## Li4ZrO4 [Cmcm]
HSE06 results
calculated Eg^dir: 6.355 eV

## MnP-type PdSn, biaxially strained by +2% in the (100) plane
r2SCAN results
lattice parameter a: 6.000 Å
b-axis length: 3.996 Å
lattice parameter c: 6.605 Å
D_calc: 9.442 g cm⁻³
mean nearest-neighbor separation: 2.671 Å
shortest Pd–neighbor distance in the first coordination shell: 2.671 Å
lab value: PdSn (Pnma): a = 6.13, b = 3.87, c = 6.32 Å (diffraction, on the paper's own axes)